Computed values

compound	space group	case	lab value	theory	remark	electron affinity χ [eV]
ordered InSe₀.₅S₀.₅	R3m, No. 160	ultrathin sheet, 4 monolayers	-	DFT-LDA	doubtful	4.96
ordered Ga₀.₅Al₀.₅P (112̄0) surface	P3m1, No. 156	d_slab = 9.6 Å	-	DFT (PBE)	-	4.03
InGa₃As₂Sb₂ (112̄0) surface	P3m1, No. 156	d_slab = 10.7 Å	-	HSE06 hybrid DFT	-	3.83
BiSb₃Se₃Te₃	Cm, No. 8	ultrathin sheet, 1 layer thick	-	SCAN	-	4.64
MgHgZnTe₃ (112̄0) surface	P3m1, No. 156	d_slab = 9.0 Å	-	DFT (PBEsol)	-	3.87
β-Si3N4	P63/m	(0001) surface, 5.9 Å film	Si3N4 (amorphous): electron affinity = 2.1 eV	HSE06@PBE	-	3.41
ordered Ga₀.₂Al₀.₈As (112̄0) surface	R3m, No. 160	d_slab = 8.1 Å	-	DFT-LDA	-	4.22
cuprite Cu₂O (111) surface	-	d_slab = 9.8 Å	Cu2O (cuprite, Pn-3m): electron affinity = 3.2 eV	PBEsol+D3(BJ)	-	4.31